Simulation summary

body-centered cubic gold by DFT-PBEsol -> atomic volume 17.0 Å³ per atom [experiment: Au (Fm-3m): volume = 16.96 Å³/atom (diffraction)]
Pd₂NiPtSi₂ in P4̄m2, 1:1 superlattice by DFT (r2SCAN) -> atomic volume 13.8 Å³ per atom
WBC in P2/m, 1:1 superlattice by PET-OMAD-S (machine-learned potential) -> atomic volume 8.8 Å³ per atom
CsRbMgCdSb₂ in Pm, 2:2 superlattice by DFT (r2SCAN) -> atomic volume 35.8 Å³ per atom